First-principles data

r2SCAN+SOC gives the (101) surface of iridium germanide (Ir₃Ge) [I4/mcm, no. 140] (thickness t = 4.4 Å) an electronic density of states near the Fermi level (within about 0.2 eV) of 0.942 states/eV per atom.
r2SCAN meta-GGA predicts that neutral interstitial O in intermetallic TiMo₆Al [C2/m, no. 12] (calculated in a cell of 24 atoms) has a greatest distance moved by any host atom of 0.382 Å.
SevenNet-l3i5 (machine-learned potential) predicts that I at the S position (next to 3 Ge) in SnGe₆S₃Te₄ [Cm, no. 8] (sublattice concentration 1/6) has a substitutional energy of 0.36 eV.
PET-OMat-S (machine-learned potential) predicts that BaHfSe3 [P-1] has a ΔH_f of -1.61 eV atom⁻¹.
r2SCAN meta-GGA gives intermetallic BaPtGa [P2₁3, no. 198] an electronic density of states near the Fermi level (within about 0.4 eV) of 0.579 states/eV per atom.
vdW-DF gives a (110) thin film of intermetallic La₂Sc (thickness ≈ 10 Å) an electronic density of states near the Fermi level (within about 0.2 eV) of 2.117 states/eV per atom.
HSE06 hybrid DFT predicts that Mg2SnGeN4 [Pc] has a ΔE_mix vs. Pna21 MgGeN₂ and Pna21 MgSnN₂ of 6.121 meV atom⁻¹.
mBEEF gives Bi at the Sc position (next to 3 Sb, 2 Sc and 3 Te) in Sc₁₀Sb₃Te₃ [P-62m, no. 189] (sublattice concentration 1/20) an electronic density of states near the Fermi level (within about 0.4 eV) of 0.754 states/eV per atom.
DFT (PBEsol) predicts that a (100)-oriented ordered Cd₀.₅Zn₀.₅S surface [Pmn2₁, no. 31] (thickness t = 5.9 Å) has a theoretical band-gap energy of 2.28 eV.
r2SCAN meta-GGA gives intermetallic Y₃Rh₂In [P4/mmm, no. 123] a ΔH_f of -0.81 eV atom⁻¹.
vdW-DF-C09 gives intermetallic Co₂PtNi₈ [C2/m, no. 12] a theoretical band-gap energy of 0.00 eV.
DFT (PBEsol) predicts that Sr₂Pt₈Sb₅P₇ [P1, no. 1] has a ΔH_f of -0.69 eV atom⁻¹.
HSE06 hybrid DFT predicts that intermetallic YNiCu [Pmma, no. 51] has a theoretical band-gap energy of 0.00 eV.
r2SCAN-L predicts that tin nickel selenide (SnNi₂Se₃) [P-3m1, no. 164] has an electronic density of states near the Fermi level (within about 0.4 eV) of 0.549 states/eV per atom.
OFR2 gives P at the O position (site 1 of 11) in Magnéli phase Ti₆O₁₁ [P-1, no. 2] (sublattice concentration 1/22) (remark: doubtful: it includes the strain energy of another functional's geometry) a substitutional energy of 6.31 eV.
MACE-MPA-0 (machine-learned potential) predicts that the (100) surface of yttrium nickel germanide (YNiGe₂) [Cmcm, no. 63] (thickness t = 4.0 Å) has a surface energy per unit area of 1.13 J m⁻².
PBE0 gives calcium fluoride (CaF₂) [P4₂/mnm, no. 136] a cell volume per atom of 16.0 Å^3/atom. In experiments on CaF2 (Fm-3m), the volume is 13.58 Å³/atom (diffraction).
r2SCAN meta-GGA predicts that a neutral O interstitial in MgCu5Ga2 [P4/mmm] (32-atom cell) has a greatest distance moved by any host atom of 0.484 Å.
PET-OMat-S (machine-learned potential) predicts that Sc5Ru4Rh [P4/mmm] has a ΔH_f of -0.61 eV atom⁻¹.
DFT-LDA predicts that the (11-20) surface of hafnium tantalum niobium nitride (HfTa₂NbN₄) [P3m1, no. 156] (thickness t = 6.0 Å) has a work function of 3.82 eV.
HSE06 hybrid DFT predicts that a (110) thin film of intermetallic Ta₄WRu (around 9 angstroms thick, outermost ruthenium swapped out for iron) has a work function of 4.69 eV.
HSE06 hybrid DFT gives the (010) surface of CrAs2 [Cmc21] (11.3 Å film) a work function of 5.32 eV.
r2SCAN meta-GGA gives a (110)-oriented Heusler TaNi₂Al surface (thickness t = 6.3 Å) a surface energy per unit area of 2.24 J m⁻².
v2-sregTM predicts that the (100) surface of calcium manganese iridium germanide (CaMnIrGe₂) [I-4m2, no. 119] (thickness t = 4.0 Å) has a work function of 3.64 eV.
HSE06 hybrid DFT gives a neutral Al interstitial in CoAl2 [P4/mmm] (24-atom cell) an electronic density of states near the Fermi level (within about 0.4 eV) of 0.337 states/eV per atom.
DFT (PBEsol) gives a (10-10)-oriented intermetallic ThNiAl surface [P-62m, no. 189] (thickness t = 18.0 Å) a surface energy per unit area of 1.69 J m⁻².
PET-OMat-S (machine-learned potential) gives intermetallic Ti₂TaRu₃ [Cmmm, no. 65] a lowest optical-branch frequency at the BZ center (negative for an imaginary mode) of 119.2 cm⁻¹.
DFT (PBEsol) gives Ag at the Mg position in intermetallic CaMg₂Co₉ [C2/m, no. 12] (sublattice concentration 1/6) an electronic density of states near the Fermi level (within about 0.4 eV) of 1.188 states/eV per atom, a spin polarization near the Fermi level of -66.67 %, a net spin magnetic moment per cell of 40.69 μB and a maximum site-projected spin moment of 1.706 μB.
PET-OMAD-S (machine-learned potential) predicts that As substituting for P (4-fold site) in LaRh2P2 [Fmmm] (1 in 12) has a substitutional energy of 0.68 eV.
DFT (PBEsol) gives the (010) surface of ZnBi2O4 [C2/m] (8.5 Å film) a surface energy per unit area of 0.66 J m⁻².
HSE06 hybrid DFT gives hafnium tantalum molybdenum carbide (HfTa₂MoC₄) [I-4m2, no. 119] an electronic density of states near the Fermi level (within about 0.4 eV) of 0.310 states/eV per atom.
r2SCAN meta-GGA gives the (100) surface of hafnium ruthenium platinum silicide (HfRuPtSi₂) [I-4m2, no. 119] (thickness t = 5.9 Å) a mean distance to the closest neighbouring atom of 2.442 Å, a z_max − z_min of the slab's atomic positions of 4.445 Å and a smallest interatomic separation of 2.322 Å.